{"compound": "L10 PtPd", "space_group": "P4/mmm, No. 123", "method": "r2SCAN meta-GGA", "lattice parameter a [Å]": 2.770, "unit-cell edge length c [Å]": 3.925, "mass density [g/cm^3]": 16.62, "average distance from each atom to its closest neighbor [Å]": 2.770}
{"compound": "Cu2POF5", "space_group": "Imm2", "method": "r2SCAN meta-GGA", "remark": "doubtful: it relaxed to a cell whose proportions differ from the given one's by over 8%", "electron band mass [m0]": 0.67}
{"compound": "W3TaSi8", "space_group": "P4/mmm, No. 123", "method": "r2SCAN meta-GGA", "formation energy per atom [eV atom⁻¹]": -0.33}
{"compound": "Ba3GeO5", "space_group": "P-43m, No. 215", "method": "rigid-ion Morse (force field)", "remark": "without LO-TO splitting", "maximum zone-center phonon frequency (no LO-TO splitting) [cm^-1]": 878}
{"compound": "Sn3SeS", "space_group": "Cmcm, No. 63", "method": "DFT (PBEsol)", "near-Fermi-level density of states (DOS, window half-width ≈ 0.2 eV) [states/eV per atom]": 0.333}
{"compound": "TiAl2", "space_group": "Cmmm", "system": "-3% biaxial strain in the (100) plane", "method": "r2SCAN meta-GGA", "remark": "without LO-TO splitting", "maximum zone-center phonon frequency (no LO-TO splitting) [cm^-1]": 395}
{"compound": "Ni2B", "space_group": "P6_3/mmc, No. 194", "system": "same cell size and shape as Pt2B", "method": "HSE06 hybrid DFT", "remark": "without LO-TO splitting", "maximum zone-center phonon frequency (no LO-TO splitting) [cm^-1]": 484}
{"compound": "Li3CrMo2O6", "space_group": "C2/m, No. 12", "method": "DFT (PBEsol)", "remark": "not the ground state; doubtful", "Hill shear modulus [GPa]": 89.69, "aggregate Young's modulus Y (VRH) [GPa]": 224.7, "highest Γ-point phonon frequency of the simulation cell [cm^-1]": 650.9, "LiMoO2–LiCrO2 mixing energy (R-3m endmembers as reference) [meV/atom]": 37.16, "Hill-averaged Poisson ratio": 0.253, "vL (polycrystal) [km s⁻¹]": 6.897}
{"compound": "VPt2Al", "space_group": "Fm-3m", "method": "HSE06 hybrid DFT", "computed band gap Eg [eV]": 0.00}
{"compound": "In2O3", "space_group": "C2/m, No. 12", "method": "DFT (PBEsol)", "V/N [Å³ per atom]": 12.2, "measured": "In2O3 (R-3c): volume = 12.61 Å³/atom (diffraction)"}
{"compound": "ScHAt2", "space_group": "P63/mmc", "method": "rVV10", "formation energy per atom [eV atom⁻¹]": -0.93}
{"compound": "NiSn", "space_group": "P6_3/mmc, No. 194", "method": "r2SCAN meta-GGA", "V/N [Å³ per atom]": 17.0, "measured": "volume = 18.18 Å³/atom (diffraction)"}